DFT results

With PBEsol, we obtain for CsCl-type CoFe an enthalpy of formation of -0.04 eV/atom.
With LDA, we obtain for NbWS3Se in P3m1 (remark: doubtful: it includes the strain energy of another functional's geometry) an enthalpy of formation of -1.08 eV/atom.
With MS2, we obtain for cubic F6KRbZn2 in Fm-3m (remark: doubtful: it includes the strain energy of another functional's geometry) an enthalpy of formation of -2.45 eV/atom.
With PBE, we obtain for rhombohedral B6Ni12Y in R-3m an enthalpy of formation of -0.39 eV/atom.
Experimentally, KNbO3 (orthorhombic perovskite, Amm2) has a formation enthalpy of -1336 kJ/mol (powder, 298 K, oxide melt solution calorimetry with thermochemical cycle). Calculations on rhombohedral KNbO3 in R3m (started as R3m) with r2SCAN+D3(BJ)-ATM yield an enthalpy of formation of -2.81 eV/atom.
With rev-vdW-DF2, we obtain for trigonal Se2Te2TiW in P3m1 an enthalpy of formation of -0.54 eV/atom.
Calculations on monoclinic ordered Al1.5In0.5O3 in Pc with PBEsol yield an enthalpy of formation of -2.68 eV/atom.
Calculations on trigonal Al2Co3Ti in P-3m1 with PET-OMat-S (machine-learned potential) yield an enthalpy of formation of -0.60 eV/atom.
With LAK, we obtain for monoclinic MoSnTe6Ti in Cm (remark: doubtful: it includes the strain energy of another functional's geometry) an enthalpy of formation of -0.20 eV/atom.
Calculations on tetragonal CaMgP4V2 in P4/mmm with PBE yield an enthalpy of formation of -0.35 eV/atom.
With PBEsol, we obtain for β-N4Sn3 (remark: doubtful: it includes the strain energy of another functional's geometry) an enthalpy of formation of 0.20 eV/atom.
Calculations on SrPbH4 in P4/nmm with PBEsol+D3(BJ) (remark: doubtful: it includes the strain energy of another functional's geometry) yield an enthalpy of formation of -0.18 eV/atom.
Calculations on In2PAs in R3m with LDA yield an enthalpy of formation of -0.20 eV/atom.
With r2SCAN, we obtain for Ag2In in P63/mmc an enthalpy of formation of -0.01 eV/atom.
With r2SCAN+D3(BJ), we obtain for hexagonal O4SiTi in P-6m2 an enthalpy of formation of -3.07 eV/atom.
With rSCAN, we obtain for tetragonal HfO3Pb in I4/m (remark: doubtful: it includes the strain energy of another functional's geometry) an enthalpy of formation of -2.82 eV/atom.